Calculated properties

DFT-PBEsol gives tetragonal TiRuAl (I4mm) a mean atomic volume of 14.4 A^3/atom.
DFT (LDA) predicts that half-Heusler LuPdSb has a G_VRH of 53.10 GPa, an aggregate Young's modulus Y (VRH) of 137.8 GPa, a stiffness matrix element C11 of 173.5 GPa, a stiffness matrix element C12 of 83.65 GPa and a stiffness matrix element C44 of 59.40 GPa.
DFT-PBEsol gives tetragonal TiAl3 (titanium trialuminide) (P4/mmm) a lowest q = 0 optical phonon frequency ν_opt (minus sign if imaginary) of 102.4 cm^-1.
DFT-r2SCAN gives K2O6BrCl (R3m) (remark: doubtful) an E_form of -0.77 eV atom⁻¹.
DFT-PBE gives tetragonal HfSiC2 (P-4m2) (ε_biax = -1% in the (001) plane) a strain energy per atom of 2.582 meV/atom and an average in-plane normal stress (+ tensile, − compressive) of -2.776 GPa.
DFT-PBE gives layered LiCoO2 (R-3m) (at 10 GPa) a mean atomic volume of 7.8 A^3/atom. In experiments on LiCoO2 (R-3m) at ambient pressure, the volume is 8.06 Å³/atom (diffraction).
PET-OMAD-S+D3(BJ) (machine-learned potential) gives zinc-blende cadmium telluride an average κ_L at 300 K of 6.076 W/mK and an orientation-averaged phonon thermal conductivity at 300 K for isotopically pure material of 6.227 W/mK. In the lab, CdTe (F-43m) shows a thermal conductivity of 6.28 W/(m K) (lattice part).
GW (G₀W₀@PBE) predicts that B1 cadmium(II) sulfide has a calculated E_g (direct) of 2.662 eV. As measured, CdS (greenockite, P63mc) has a band gap of 2.4 eV.
PW91+SOC predicts that PtCu2 (P-3m1) has a density of electronic states g(E) within roughly 0.2 eV on either side of the Fermi level of 0.359 states/eV per atom and a mean Fermi speed of 7.745 10⁵ m/s.
PET-OMat-S+D3(BJ) (machine-learned potential) predicts that tetragonal YScAl2N4 (P4mm) has a lowest q = 0 optical phonon frequency ν_opt (minus sign if imaginary) of -220.3 cm^-1.
DFT-PBEsol gives hexagonal NaSrSb (P-62m) an E_form of -0.84 eV atom⁻¹.
DFT-PBEsol gives NaAlSi (P4/nmm) (-2% biaxial strain in the (001) plane) (remark: doubtful) an e-ph resistivity at 300 K (I ∥ ab) of 87.08 micro-ohm cm, a phonon-limited resistivity along the c axis at 300 K of 1258 micro-ohm cm, an electron-phonon coupling parameter of 0.377 and a mean free path l_e of conduction electrons at 300 K of 6.725 nm. Measurements on unstrained NaAlSi (tetragonal anti-PbFCl type, P4/nmm) find a resistivity of 1660 μΩ cm (in the basal plane, 300 K, electrical transport) and a resistivity of 19700 μΩ cm (along c, 300 K, electrical transport).